When W4Se7Te (P3m1) is calculated with r²SCAN, the calculated widest gap in the density of states around EF is 0.806 eV and the calculated E_LUMO − E_HOMO is 0.806 eV.
When the (101) surface of Zr2Si (I4/mcm) (4.1 Å film) is calculated with MACE-MPA-0 (machine-learned potential), the surface energy σ is 1.9 J m-2.
When a (10-10)-oriented surface of PtAu (R-3m) (4.9 Å slab) is calculated with GGA-PBE, the surface energy σ is 1.2 J m-2.
When Sn_Ge in ordered Ge0.5Si0.5O2 (P-42_1m) (1/4 substitution) is calculated with revTPSS (remark: doubtful: it includes the strain energy of another functional's geometry), the substitutional energy is 0.5 eV.
We ran r2SCAN+rVV10 on a nanosheet of BiSbTe3 (R3m) (3 monolayers) (remark: doubtful) and found that its electron affinity χ is 4.5 eV.
We ran GGA-PBEsol on a (110) slab of ZnO (ca. 9 Å thick, outermost zinc exchanged for nickel) and found that its average DOS within approximately ±0.2 eV of the Fermi level is 0.315 states/eV per atom, its spin polarization around the Fermi energy is -85.43 % and its highest spin magnetic moment among all atomic sites is 1.453 μ_B.
We ran MACE-MPA-0 (machine-learned potential) on Zn_Cu (site 1 of 2) in famatinite-type Cu3AsSe4 (1/12 substitution) and found that its substitutional energy is -0.7 eV.
We ran GGA-PBEsol on GeTiO3 (R-3) and found that its ΔEf is -2.4 eV per atom.
When a (100)-oriented surface of Li2CN2 (I4/mmm) (3.7 Å slab) is calculated with PBE0@PBE, the calculated electronic band gap is 5.3 eV.
We ran GGA-PBEsol on S_F in villiaumite (NaF) (1/16 substitution) and found that its substitutional energy is 6.5 eV.
When Ba2F2ClI (P4mm) is calculated with HSEsol, the calculated electronic band gap is 5.4 eV.
We ran r²SCAN on CrCS (Pmn2_1) and found that its average DOS within approximately ±0.4 eV of the Fermi level is 0.583 states/eV per atom.
When a neutral C vacancy in WTiCAl (R3m) (28-atom cell) is calculated with GGA-PBE, the mean radial shift ⟨Δr⟩ of the defect's first neighbours (negative if inward) is -0.038 Å and the largest displacement magnitude among host-lattice atoms is 0.073 Å.
We ran HSE on a (010)-oriented surface of Zn2CdHg3Te6 (Cm) (13.4 Å slab) and found that its calculated electronic band gap is 1.6 eV.
We ran r²SCAN on a (10-11)-oriented surface of alpha-Zr (12.1 Å slab) and found that its average DOS within approximately ±0.2 eV of the Fermi level is 1.304 states/eV per atom.
When Sc5InN6 (Cmmm) is calculated with PET-MAD-S 1.6 (machine-learned potential) (remark: without LO-TO splitting), the top zone-centre optical mode is 579 1/cm.
Experiment gives Li3VO4 (Pmn21) a volume of 10.65 Å³/atom (diffraction). When Li3VO4 (Pmn2_1) is calculated with GGA-PBEsol, the volume per atom is 11 Å3/atom.
We ran r²SCAN on Li_Zn in B2 CuZn (with 12.5% lithium) and found that its unit-cell parameter a is 2.920 Å, its average bond length at the dopant site (8 nearest neighbors) is 2.527 Å and its relative change in volume per atom is -0.303 %.
We ran revPBE+D3(BJ) on a nanosheet of BiSbSe3 (C2/m) (2 monolayers) and found that its calculated minimum direct energy gap is 0.517 eV.
We ran GGA-PBE on a (001)-oriented surface of IrCoGeSi (P2_1) (4.8 Å slab) and found that its surface energy σ is 1.3 J m-2.
We ran GGA-PBEsol on neutral S_Se in ordered CdS0.5Se0.5 (P4/mmm) (32-atom host supercell) and found that its mean radial shift ⟨Δr⟩ of the defect's first neighbours (negative if inward) is -0.055 Å and its largest displacement magnitude among host-lattice atoms is 0.062 Å.
We ran HSE on the (10-10) surface of ScAlN2 (R-3m) (5.3 Å film) and found that its IP is 5.0 eV.
We ran GGA-PBE on Zn_Al (11-fold site) in Cu2Al3 (P-3m1) (+1.6% biaxial strain in the (0001) plane, 1/27 doping) and found that its unit-cell parameter a is 4.209 Å, its unit cell dimension c is 4.989 Å, its average bond length at the dopant site (11 nearest neighbors) is 2.758 Å and its relative change in volume per atom is -0.262 %.
When BiSbSeTe2 (R3m) is calculated with PBE+D3(BJ), the ΔEf is -0.2 eV per atom.
We ran GGA-PBE on neutral Li_i in β-Sn3N4 (28-atom host supercell) and found that its largest displacement magnitude among host-lattice atoms is 0.586 Å.
When neutral N_i in ordered Hf0.6Zr0.4N (C2/m) (30-atom host supercell, chemical potentials taken from the elemental phases) is calculated with r²SCAN (remark: doubtful), the ΔEf is 2.5 eV.
When ScBiSb2Se3Te3 (Pm) is calculated with SevenNet-0 (machine-learned potential), the shear modulus (VRH average) is 5.48 GPa, the Young's modulus E in the Hill approximation is 14.22 GPa, the maximum zone-centre phonon frequency ω_max of the modelled cell is 193.8 1/cm, the E_mix (ref. Bi2Sb2Se3Te3 and Sc2Sb2Se3Te3, both Pm) is -1.135 meV per atom, the Poisson's ratio (Hill) is 0.299 and the longitudinal sound velocity vl (polycrystalline) is 1.813 km/s.
We ran r²SCAN on a (11-20)-oriented surface of FePd (R-3m) (6.8 Å slab) (remark: doubtful: it includes the strain energy of another functional's geometry) and found that its surface energy σ is 1.8 J m-2.
We ran r2SCAN+rVV10 on Sc_Sb in Bi4Sb2Te9 (P-1) (1/4 substitution) and found that its substitutional energy is -3.2 eV.
Measurements on CoFe (Pm-3m) find an ordered moment of 2.9 μB (for Fe). When B2 CoFe (Pm-3m) is calculated with GGA-PBE, the shear modulus (VRH average) is 93.69 GPa, the Young's modulus E in the Hill approximation is 242.2 GPa, the C11 is 267.2 GPa, the C12 is 157.9 GPa, the C44 is 134.4 GPa and the highest spin magnetic moment among all atomic sites is 2.808 μ_B.
When A15 V3Ga is calculated with r²SCAN, the highest spin magnetic moment among all atomic sites is 0.436 μ_B.
We ran revTPSS on a nanosheet of GeSe and found that its IP is 4.3 eV.